First-principles data

Sn₈AuPd (#13), (2,2) superlattice | r2SCAN | formation energy: -0.06 eV per atom
Ir₆FeCr (#51), (2,2) superlattice | PBEsol (remark: not the ground state) | formation energy: -0.12 eV per atom
InIrPdCa₂ (#47), (1,1) superlattice | SCAN (remark: doubtful: it includes the strain energy of another functional's geometry) | formation energy: -0.69 eV per atom
Mn2CoRhZn4 (P4/mmm), 2 + 2 superlattice | PBEsol | density of states within about 0.4 eV of the Fermi level: 0.654 states/eV per atom | spin polarisation near the Fermi level: -46.72 % | largest spin moment on one atom: 3.460 μB | magnetocrystalline anisotropy (positive for an easy axis): 0.019 meV/atom | magnetocrystalline anisotropy per volume (positive for an easy axis): 0.236 MJ/m³ | orbital moment of the most magnetic element: 0.017 μB
InAgTe₂ (#31) | PBEsol | volume: 33.2 Å³ per atom; vs expt.: InAgTe2 (I-42d): volume 33.02 Å³/atom (diffraction)
In₂BPBi₂ (#119) | r2SCAN | density of states within about 0.4 eV of the Fermi level: 0.211 states/eV per atom
Cu₂NbTi₃ (#123) | HSE06 | computed band gap: 0.00 eV
Ni2PdPtSi2 (P21/m), 2 + 2 superlattice | PBEsol | reflectance at 589 nm: 53.24 % | refractive index at 589 nm: 3.023 | extinction coefficient at 589 nm: 3.110 | refractive index at 193 nm: 1.865 | extinction coefficient at 193 nm: 2.005